DFT results

Crystal; Space group; System; experiment; Functional; Remark; Result
beryllium; P6₃/mmc, hexagonal; -; C33 340.4 GPa (hexagonal, single crystal, 225 K), C44 160 GPa (single crystal, extrapolated to 0 K), C66 132.8 GPa (hexagonal, single crystal, 298 K); BLYP; -; "elastic tensor component C33 358 GPa; elastic tensor component C44 162 GPa; elastic tensor component C66 137 GPa"
CsYZnSe₃; Cmcm, orthorhombic; -; a = 4.141, b = 15.815, c = 10.928 Å (153 K, diffraction, on the paper's own axes); revTPSS; -; "unit cell dimension a 4.141 Å; cell parameter along the b axis 16.115 Å; c-axis lattice parameter 10.914 Å"
BaHgSe₂; Pmc2₁, orthorhombic; -; band gap 1.56 eV (optical diffuse reflectance spectroscopy); r2SCAN, corrected for spin-orbit coupling; -; calculated minimum direct band gap 1.16 eV
cubic spinel cadmium dichromium tetraoxide; -; -; highest zone-centre phonon 647 cm⁻¹ (cubic spinel, single crystal, 290 K, Raman scattering); optB86b-vdW; without LO-TO splitting; top zone-centre optical mode 657 cm^-1
hexagonal nickel sulphide; -; -; bulk modulus 156 GPa (NiAs type, diamond-anvil powder XRD); r2SCANh; -; bulk modulus 111 GPa
CsDyCdSe₃; Cmcm, orthorhombic; -; a = 4.242, b = 15.827, c = 11.083 Å (153 K, diffraction, on the paper's own axes); PBEsol; -; "unit cell dimension a 4.213 Å; cell parameter along the b axis 15.854 Å; c-axis lattice parameter 10.955 Å"
strontium dinitrate; Pa3̄, cubic; -; bulk modulus 33.66 GPa (293 K, from ultrasonic elastic constants); SCAN; -; bulk modulus 40 GPa
Ti3GeC2; P63/mmc; -; shear modulus 142 GPa, Young's modulus 323 GPa (ceramic), Poisson's ratio 0.19; revPBE+D3; -; "G (polycrystalline average) 150 GPa; effective isotropic Young modulus Y 358 GPa; isotropic transverse contraction ratio 0.197; elastic tensor component C11 390 GPa; elastic tensor component C12 97.3 GPa; elastic tensor component C13 108 GPa"
hydroxyl topaz (Al₂SiO₄(OH)₂); Pnma, orthorhombic; -; -; revTPSS; -; "G (polycrystalline average) 105 GPa; effective isotropic Young modulus Y 257 GPa; isotropic transverse contraction ratio 0.224; elastic tensor component C11 335 GPa; elastic tensor component C12 81.1 GPa; elastic tensor component C13 115 GPa"
Ru₃Sn₇; Im3̄m, cubic; -; a = 9.351 Å (Ir3Sn7 type (D8f)); r2SCAN; -; unit cell dimension a 9.405 Å
rutile tin(IV) oxide; P4₂/mnm, tetragonal; -; highest zone-centre phonon 777 cm⁻¹ (rutile, single crystal, B2g mode); revPBE+D3; without LO-TO splitting; top zone-centre optical mode 732 cm^-1
trippkeite copper(II) metaarsenite; -; -; -; r2SCAN0; -; calculated electronic band gap 4.86 eV
alpha-Al2O3; R-3c; on the r2SCAN structure; band gap 8.8 eV (α, direct); r2SCAN with independent particles and HSE06's gap, where absorption reaches 1 per μm; -; calculated optical bandgap 8.14 eV
tetrahydroxydiborane; P2₁/c, monoclinic; -; volume 8.98 Å³/atom (273 K, diffraction); MACE-MPA-0 (a learned potential that was trained on PBE), at its own relaxed structure and not DFT's; -; V/N 11.3 Å³/atom
LiBaB₉O₁₅; R3̄c, rhombohedral; -; volume 11.37 Å³/atom (293 K, diffraction); SCAN; -; V/N 11.4 Å³/atom
RbSn2Br5; I4/mcm; -; -; optB88-vdW; -; formation energy -1.12 eV per atom
rocksalt rubidium bromide; -; -; static permittivity 4.88 (single crystal, 298 K); HSE06; -; ε(0) 5.3
δ-AuSn; P63/mmc; -; formation enthalpy -31 kJ/mol (nickel arsenide structure); BEEF-vdW, with its ensemble's spread; -; formation energy -0.14 eV per atom
alpha-manganese monoarsenide; P6₃/mmc, hexagonal; -; a = 3.722, c = 5.702 Å (B8_1, phase stable up to 27 C); rev-vdW-DF2; -; "unit cell dimension a 3.616 Å; c-axis lattice parameter 5.472 Å"
rocksalt vanadium(III) nitride; -; -; VN (B1, Fm-3m): bulk modulus 268 GPa (film on MgO substrate); B3LYP; -; bulk modulus 248 GPa
orthorhombic molybdic anhydride; -; -; -; BLYP; it relaxed far from the starting structure; highest phonon frequency as q → 0 including the nonanalytic term 1004 cm^-1
rhodochrosite (manganous carbonate); -; -; a = 4.777, c = 15.66 Å (rhodochrosite, synthetic); HSE06; -; "unit cell dimension a 4.775 Å; c-axis lattice parameter 15.747 Å"
hexagonal Mn₅Si₃; P6₃/mcm, hexagonal; -; -; RPBE; -; magnetization M 1.52 μ_B/atom
cubic cadmium thioindate; -; -; smallest direct gap 2.62 eV (300 K, absorption); AM05; -; calculated minimum direct band gap 1.34 eV
zincblende cadmium(II) telluride; F4̄3m, cubic; -; volume 34.01 Å³/atom (diffraction); HSE06; -; V/N 35.4 Å³/atom
Na3MoO4Cl; P4/nmm; on the r2SCAN structure; -; QSGW with the vertex; -; calculated minimum direct band gap 8.23 eV
spinel mercury thiochromite; -; -; -; HSE06; -; formation energy -0.86 eV per atom
tetragonal barium tungsten oxide; -; -; -; PBE0; the highest of several in any direction; zone-centre longitudinal optic mode frequency 917 cm^-1
α-lithium zinc orthophosphate; -; -; volume 11.97 Å³/atom (diffraction); HSE06+D3; -; V/N 11.6 Å³/atom
olivine-type Tm₂ZnS₄; -; -; band gap 3.6 eV (olivine type); optB88-vdW; 4f levels left out; calculated electronic band gap 2.33 eV
sulvanite Cu₃VS₄; P4̄3m, cubic; -; -; optB88-vdW; -; calculated minimum direct band gap 1.35 eV
niobium(V) fluoride; C2/m, monoclinic; -; a = 9.486, b = 14.297, c = 4.989 Å (single crystal, 100 K, single-crystal XRD, on the paper's own axes); r2SCANh; -; "unit cell dimension a 9.596 Å; cell parameter along the b axis 14.428 Å; c-axis lattice parameter 5.027 Å; unit cell parameter beta 97.55 °"